Simulation summary

compound	symmetry	system	method	result	lab value
rhombohedral TlAsF$_{6}$	R$\bar{3}$m, rhombohedral	in the TlSbF$_{6}$ lattice	GW (G0W0 from PBEsol)	calculated direct band gap 9.221 eV	-
monoclinic CaIn$_{2}$O$_{4}$	P2$_{1}$/m, monoclinic	-	HSE	calculated direct band gap 3.717 eV	CaIn2O4 (Pnma): band gap 3.2 eV (powder, approximate, RuO2-loaded photocatalyst)
orthorhombic Mg$_{2}$Zn$_{2}$STe$_{3}$	Pmm2, orthorhombic	under uniaxial strain of +1% in the [100] direction	HSE	calculated direct band gap 2.156 eV	-
BiSeBr	P63mc	+2.25% biaxial strain in the (0001) plane, other dimensions held	HSE06+D3	calculated direct band gap 2.038 eV; strain energy 7.014 meV per atom; direction-averaged in-plane stress σ$_{ip}$ (positive for tension) 1.507 GPa	BiSeBr (Pnma): smallest direct gap 1.54 eV (film, room-temperature photoluminescence peak)
monoclinic LuH$_{2}$Se$_{2}$Cl	P2$_{1}$/m, monoclinic	-	ωB97X	calculated direct band gap 7.389 eV	-
tetragonal MgZnO$_{2}$	P$\bar{4}$m2, tetragonal	-4.5% (001) biaxial strain	WC	calculated direct band gap 1.589 eV	MgZnO2 (alloy, P63mc): band gap 4.5 eV (film)
monoclinic NaLi$_{2}$Nb$_{3}$O$_{6}$	Cm, monoclinic	-	HSE	calculated direct band gap 2.514 eV	-
monoclinic Cu$_{2}$InAlO$_{4}$	P2/m, monoclinic	-	DFT-LDA	calculated direct band gap 1.356 eV	-
trigonal Ca$_{3}$N$_{2}$	P$\bar{3}$m1, trigonal	-	DSH	calculated direct band gap 3.291 eV	Ca3N2 (α, anti-bixbyite, Ia-3): band gap 1.55 eV
orthorhombic CaCdZn$_{2}$Se$_{4}$	Pmm2, orthorhombic	-	DD-PBE0	calculated direct band gap 2.410 eV	-
orthorhombic CdHg$_{2}$SSe$_{2}$	Cmc2$_{1}$, orthorhombic	-	r2SCANh	calculated direct band gap 0.631 eV	-
monoclinic SrSnNb$_{2}$O$_{8}$	C2/m, monoclinic	-	HSE	calculated direct band gap 5.935 eV	-
tetragonal MgScNO	P4/mmm, tetragonal	pressurized to 2.5 GPa	WC	calculated direct band gap 0.772 eV	-
monoclinic Ag$_{2}$In$_{2}$STe$_{3}$	C2, monoclinic	pressurized to 1.5 GPa	GGA-PBEsol	calculated direct band gap 0.171 eV	-
Sr4Br3Cl5	Pm	+1.8% shear strain between [100] and [010]	TM	calculated direct band gap 4.956 eV	-
2H delafossite AgAlO$_{2}$	-	strained +1.12% in shear between [11$\bar{2}$0] and [0001]	PBE0	calculated direct band gap 4.904 eV	-
tetragonal NaCaAsO$_{4}$	I$\bar{4}$, tetragonal	-	GGA-PBEsol	calculated direct band gap 3.687 eV	-
rhombohedral Sb$_{2}$S$_{2}$Te	R$\bar{3}$m, rhombohedral	-	rev-vdW-DF2	calculated direct band gap 0.759 eV	-
trigonal SrMg$_{2}$S$_{3}$	P$\bar{3}$m1, trigonal	-	HSE	calculated direct band gap 3.968 eV	-
monoclinic KY$_{2}$NbO$_{6}$	C2/m, monoclinic	-	GGA-PBEsol	calculated direct band gap 3.779 eV	-
PdO2	P63mc	+1.5% biaxial strain in the (0001) plane, other dimensions held	M06-SX	calculated direct band gap 3.380 eV	-
monoclinic Cu$_{2}$In$_{2}$STe$_{3}$	C2, monoclinic	-	HSE	calculated direct band gap 1.016 eV; directionally averaged hole effective mass (harmonic mean) 0.246 mₑ	-
tetragonal NaKPdH$_{2}$	I4mm, tetragonal	-	HSE	calculated direct band gap 1.525 eV	-
orthorhombic S	C222$_{1}$, orthorhombic	-	HSE06+D3(BJ)	calculated direct band gap 2.906 eV	-